compound & space group & theory & remark & ω_max(Γ) [cm⁻¹] & measured \\
\hline
double perovskite Ba2TmRuO6 & - & r2SCAN meta-GGA & without LO-TO splitting & 774 & - \\
tetragonal stannous fluoride & - & r2SCAN meta-GGA & without LO-TO splitting & 451 & - \\
SnV4O12 & C2 & r2SCAN meta-GGA & without LO-TO splitting & 1062 & - \\
Ba3Y2MoO9 & P-3m1 & r2SCAN meta-GGA & has imaginary modes; without LO-TO splitting & 802 & - \\
magnesium orthotitanate (Mg2TiO4) & P4_122, No. 91 & r2SCAN meta-GGA & without LO-TO splitting & 729 & Mg2TiO4 (alloy, Fd-3m): highest zone-centre phonon = 728 cm⁻¹ (Raman spectroscopy) \\
MgNiGe2O6 & C2/c, No. 15 & r²SCAN+U & without LO-TO splitting & 840 & - \\
ZnSc2VO6 & P1, No. 1 & r²SCAN+U & without LO-TO splitting & 705 & - \\
BaMg2Sn2O7 & I4/mmm, No. 139 & r2SCAN meta-GGA & without LO-TO splitting & 743 & - \\
MgTiWO6 & P-31c, No. 163 & r2SCAN meta-GGA & has imaginary modes; without LO-TO splitting & 800 & - \\
Rb3Au3Sb2 & R-3m & r²SCAN+rVV10 & without LO-TO splitting & 189 & - \\
Mg2ZnTeO6 & R3, No. 146 & r2SCAN meta-GGA & without LO-TO splitting & 706 & - \\
Na2In2Se3S & C2 & r²SCAN+rVV10 & has imaginary modes; without LO-TO splitting & 319 & - \\
Y3Mg7Ru & P6_3/mmc, No. 194 & r2SCAN meta-GGA & without LO-TO splitting & 325 & - \\
LaAgO3 & Pbcm, No. 57 & r2SCAN meta-GGA & without LO-TO splitting & 644 & - \\
ZrTa2N & P4/nmm, No. 129 & r2SCAN meta-GGA & without LO-TO splitting & 551 & - \\
Ba2Cu3O4F2 & I4/mmm, No. 139 & r2SCAN meta-GGA & without LO-TO splitting & 596 & - \\
ZnGa2TeS3 & P1, No. 1 & r2SCAN meta-GGA & without LO-TO splitting & 344 & - \\
Sr3Si2B6O16 & P-1, No. 2 & r2SCAN meta-GGA & without LO-TO splitting & 1378 & - \\
lithium trihydrogen selenite (Li(H2SeO3)(HSeO3)) & Pc, No. 7 & r2SCAN meta-GGA & without LO-TO splitting & 3224 & - \\
La3TiAs5 & P63/mcm & r2SCAN meta-GGA & has imaginary modes; without LO-TO splitting & 292 & - \\
Nb3SeI3Br4 & P3m1 & r²SCAN+rVV10 & without LO-TO splitting & 323 & - \\
CsCl-type CsBr & Pm-3m & r²SCAN+rVV10 & without LO-TO splitting & 78 & highest zone-centre phonon = 76.39 cm⁻¹ (measured phonon dispersion) \\
NaCeSe2 & R-3m & r²SCAN+rVV10 & without LO-TO splitting & 185 & - \\
Bi3SiS6 & Cmc21 & r²SCAN+rVV10 & has imaginary modes; without LO-TO splitting & 519 & - \\
BaGaF5 & C2/c, No. 15 & r2SCAN meta-GGA & has imaginary modes; without LO-TO splitting & 591 & - \\
Ta2V2C3 & C2/m & r2SCAN meta-GGA & without LO-TO splitting & 732 & - \\
MgZn2TeO6 & C2/c, No. 15 & r2SCAN meta-GGA & without LO-TO splitting & 735 & - \\
Bi2OSe2 & P4/nmm, No. 129 & r²SCAN+rVV10 & without LO-TO splitting & 439 & - \\
CdZnGe2P4 & I-4 & r2SCAN meta-GGA & without LO-TO splitting & 392 & - \\
SrLaMgRuO6 & Pc, No. 7 & r2SCAN meta-GGA & without LO-TO splitting & 738 & - \\
IrWO6 & P2_1/c, No. 14 & r2SCAN meta-GGA & without LO-TO splitting & 1010 & - \\
tetragonal Ba2YCu3O6 & P4/mmm, No. 123 & r2SCAN meta-GGA & without LO-TO splitting & 631 & - \\